DFT results

compound; symmetry; method; remark; result; experimental value
OS₆Sn₂Sr₂Zn; P-42₁m; B3LYP; -; calculated Eg^dir 3.35 eV; band gap = 3.52 eV
AlB2-type B₂Ta; -; r2SCANh; -; compression modulus 325 GPa; bulk modulus = 336.3 GPa (AlB2-type hexagonal, powder, equation of state from high-pressure X-ray diffraction)
Ni2P; P-62m; DFT (PBE); -; mean atomic volume 11 Å³ per atom; volume = 11.17 Å³/atom (diffraction)
Re2C; P63/mmc; HSE06+D3; -; "G (polycrystalline average) 327 GPa; E_iso 798 GPa; Poisson's ratio (polycrystalline average) 0.221; elastic constant C11 869 GPa; elastic constant C12 261 GPa; elastic constant C13 229 GPa"; -
BaO₁₂Sm₂Ti₄; Pm; DFT (PBE); -; mean atomic volume 13 Å³ per atom; -
B₃Ca₄LaO₁₀; Cm; MS2; -; "elastic constant C33 157 GPa; elastic constant C44 33.1 GPa; elastic constant C66 49.2 GPa"; -
NiS₅Ta₂; Cmcm; rev-vdW-DF2; -; enthalpy of formation -1.0 eV atom⁻¹; -
Th3P4-type La₃Te₄; -; HSE06+D3; -; calculated energy gap 0.0 eV; -
9R-BaO₃Ru; -; HSEsol; without LO-TO splitting; highest-frequency Γ mode without LO–TO splitting 731 cm⁻¹; highest zone-centre phonon = 625 cm⁻¹ (9-layer polytype, single crystal, 300 K, Raman scattering)
La₂O₂Te; I4/mmm; B3LYP; -; calculated Eg^dir 3.50 eV; -
scheelite F₄LiY; -; revPBE; -; "longitudinal sound speed cl 5.47 km/s; transverse sound velocity 2.89 km/s; Debye temperature (ΘD) 409 K"; -
CaGa₂O₄; Pna2₁; hybrid DFT (HSE06); -; high-frequency dielectric constant 3.11; -
IrSb3; Im-3; revPBE+D3; -; enthalpy of formation -0.3 eV atom⁻¹; formation enthalpy = -182 kJ/mol (powder, high-temperature direct synthesis calorimetry)
C54-Si₂Ti; -; rVV10; -; enthalpy of formation -0.4 eV atom⁻¹; formation enthalpy = -42.9 kcal/mol (298 K)
infinite-layer LaNiO₂; -; optB88-vdW; -; "elastic constant C33 248 GPa; elastic constant C44 43.6 GPa; elastic constant C66 79.4 GPa"; -
XA-type CoFe₂Si; -; hybrid DFT (HSE06); -; enthalpy of formation -0.2 eV atom⁻¹; -